DFT results

compound  symmetry  case  method  remark  mean electron effective mass [m_e]  experiment
Sc2Ge2Te5  P-3m1  -0.5% biaxial strain in the (11-20) plane  r2SCAN+rVV10  doubtful  0.49  -
cadmium thiogallate  No. 227  +2.4% strain applied along the [001] axis  DFT (PBEsol)  -  0.11  unstrained CdGa2S4 (I-4): electron mass 0.21 m_e (single crystal, along c, 10 K, analysis of measured exciton spectra)
HT-clinoenstatite magnesium metasilicate  -  +0.5% biaxial strain parallel to (010)  DFT (PBE)  -  0.41  -
In2Sc3N5  No. 139  -  RPBE  -  0.29  -